At the r2SCAN+rVV10 level, PtSnHfS6 [P312] shows an a of 6.204 Å, a c-axis lattice parameter of 5.967 Å, a ρ_calc of 5.716 g/cm³ and a mean nearest-neighbour distance of 2.442 Å.

At the r2SCAN meta-GGA level, ordered ScTe0.5S0.5 [R3m] (-1% biaxial strain parallel to (10-10)) shows an a of 3.825 Å, a c-axis lattice parameter of 20.00 Å, a ρ_calc of 4.949 g/cm³, a mean nearest-neighbour distance of 2.664 Å, a minimum first-shell distance around Te of 2.933 Å and a maximum distance from Te to its first-shell neighbors of 2.974 Å.

At the DFT (PBEsol) level, Ag2SmGe2 [I4/mmm] (+2% biaxial strain parallel to (001)) shows an a of 4.369 Å, a c-axis lattice parameter of 10.61 Å, a ρ_calc of 8.383 g/cm³, a mean nearest-neighbour distance of 2.678 Å, a minimum first-shell distance around Ag of 2.619 Å and a maximum distance from Ag to its first-shell neighbors of 2.619 Å. As measured, unstrained Ag2SmGe2 (I4/mmm) has a = 4.226, c = 11.045 Å (powder X-ray diffraction of crushed crystals).

According to r2SCAN+D3(BJ), GaTlSTe [P3m1] (+2% biaxial strain parallel to (0001)) has an a of 4.080 Å, a c-axis lattice parameter of 16.41 Å, a ρ_calc of 6.090 g/cm³, a mean nearest-neighbour distance of 2.620 Å, a minimum first-shell distance around Tl of 2.609 Å and a maximum distance from Tl to its first-shell neighbors of 2.849 Å.

At the DFT (PBEsol) level, TlNaO [Pmmn] shows an a of 3.436 Å, a lattice parameter b of 4.572 Å, a c-axis lattice parameter of 7.429 Å, a ρ_calc of 6.925 g/cm³ and a mean nearest-neighbour distance of 2.356 Å.

At the r2SCAN meta-GGA level, TiWSr2O6 [C2/m] shows an a of 9.667 Å, a lattice parameter b of 5.581 Å, a c-axis lattice parameter of 5.581 Å, a ρ_calc of 6.793 g/cm³, a mean nearest-neighbour distance of 2.128 Å and a ∠(a, c) of the conventional cell of 125.3 degrees.

According to HSE06 hybrid DFT, ordered In0.6Al0.3Ga0.1P [Pm] (-1.5% biaxial strain parallel to (100)) has an a of 7.077 Å, a lattice parameter b of 3.987 Å, a c-axis lattice parameter of 16.49 Å, a ρ_calc of 4.144 g/cm³, a mean nearest-neighbour distance of 2.417 Å and a minimum first-shell distance around Ga of 2.340 Å.

At the r2SCAN+D3(BJ) level, ruthenium tetroxide (RuO4) [C2/c] (-2% biaxial strain parallel to (001)) shows an a of 8.961 Å, a lattice parameter b of 4.221 Å, a c-axis lattice parameter of 8.325 Å, a ρ_calc of 3.881 g/cm³, a mean nearest-neighbour distance of 1.688 Å and a minimum first-shell distance around O of 1.688 Å. When unstrained RuO4 (monoclinic, C2/c) is measured, the density is 3.29 g/cm³ (relative density).

At the r2SCAN+D3(BJ) level, Mo3TiSe5Te3 [Cm] (+2.25% biaxial strain parallel to (100)) shows an a of 27.39 Å, a lattice parameter b of 3.411 Å, a c-axis lattice parameter of 6.134 Å, a ρ_calc of 6.606 g/cm³, a mean nearest-neighbour distance of 2.593 Å and a minimum first-shell distance around Mo of 2.533 Å.

According to r2SCAN meta-GGA, MnRb2Br4 [Fmmm] (uniaxial strain ∥ [001]: -2%) has an a of 7.580 Å, a lattice parameter b of 7.588 Å, a c-axis lattice parameter of 16.65 Å, a ρ_calc of 3.783 g/cm³, a mean nearest-neighbour distance of 2.859 Å and a minimum first-shell distance around Br of 2.642 Å.

At the r2SCAN+D3(BJ) level, carbon disulfide (CS2) [Cmce] (pressurized to 3 GPa) shows an a of 5.686 Å, a lattice parameter b of 5.073 Å, a ρ_calc of 2.038 g/cm³, a mean nearest-neighbour distance of 1.549 Å and a d_avg (S site to first-shell neighbours) of 1.549 Å. Experimentally, CS2 (phase not stated) at ambient pressure has a density of 1.5539 g/cm³ (157.5 K).

According to r2SCAN meta-GGA, ordered Ti2MnRh2AuAl1.5Ga0.5 [Fmm2] (uniaxial strain ∥ [010]: -1.5%) has an a of 8.480 Å, a lattice parameter b of 8.366 Å, a c-axis lattice parameter of 12.72 Å, a ρ_calc of 9.257 g/cm³, a mean nearest-neighbour distance of 2.581 Å and a minimum first-shell distance around Al of 2.574 Å.